First-principles data

compound, space group, system, functional, result, measured
KLiTa2O6, R3, -, r²SCAN, computed band gap 3.3 eV, -
Na2LiFeF6, P-3m1, -, AM05, magnetic moment 0.5 μB/atom, -
Ni-Fe compound NiFe, Pm-3m, at p = 5 GPa, EAM (force field), volume 11 Å³/atom, NiFe (P4/mmm) at ambient pressure: volume = 11.49 Å³/atom (diffraction)
CdHg5Te6 (cadmium mercury telluride), C2, +1% (001) biaxial strain, GLLB-SC, electron effective mass 0.32 m_e, -